Calculations on Pb₅SSe₂Te₂ (110) [I4mm] (thickness t = 8.8 Å) with GAM (remark: doubtful: it includes the strain energy of another functional's geometry) yield a specific surface energy of 0.1 J/m^2.
With LDA, we obtain for the (001) surface of Pd2Ni [I4/mmm] (21.8 Å film) a magnetic moment of 0.5 μB/atom.
With SG4, we obtain for Ni₃AuBi₈ (0001) [R-3] (thickness t = 11.2 Å) (remark: doubtful: the cells may differ in a second way, such as a distortion that only some of them made, so their differences needn't come from the stated change) a DOS within ~0.2 eV of EF of 0.674 states/eV per atom.
Calculations on the neutral magnesium vacancy (VMg) in Mg₂Sc₂Cu [I4/mmm] (25-atom supercell) with PBEsol (remark: doubtful: the average over energy may be far from the value at the Fermi level itself, and can even change the other way) yield a DOS within ~0.4 eV of EF of 0.959 states/eV per atom.
With PBEsol, we obtain for CsRu₂As₂ [I4/mmm] a c33 of 50.74 GPa, a c44 of 25.72 GPa, a Poisson's ratio from the Hill-averaged bulk and shear moduli of 0.274, a longitudinal sound velocity vl (polycrystalline) of 3.258 km/s, a transverse sound velocity vt of the polycrystalline aggregate of 1.818 km/s and a θD from elastic constants of 210.8 K.
Calculations on chlorine on the fluorine site (ClF) (site 2 of 2) in Sr₂ZnTe₂F₂ [P-4m2] (1 of 8 replaced) with SevenNet-l3i5 (machine-learned potential) yield a substitutional energy of 2.8 eV.
With PBEsol, we obtain for YBiV₂O₈ [I-4m2] a computed E_gap of 2.7 eV. Experimentally, Bi0.5Y0.5VO4 (alloy, I41/amd) has a band gap of 2.7 eV (diffuse reflectance onset).
With r2SCAN, we obtain for palladium on the iridium site (Pd_Ir) (site 3 of 4) in V₂IrCoGe₂ [Pm] (1 of 8 replaced) a substitutional energy of 1.2 eV.